nitrogen (N) (P-1), at 2 GPa
functional: HSE06+D3
theoretical lowest direct bandgap: 9.045 eV
experiment: N2 (Pa-3): optical gap 8.5 eV (film, 6 K, VUV absorption)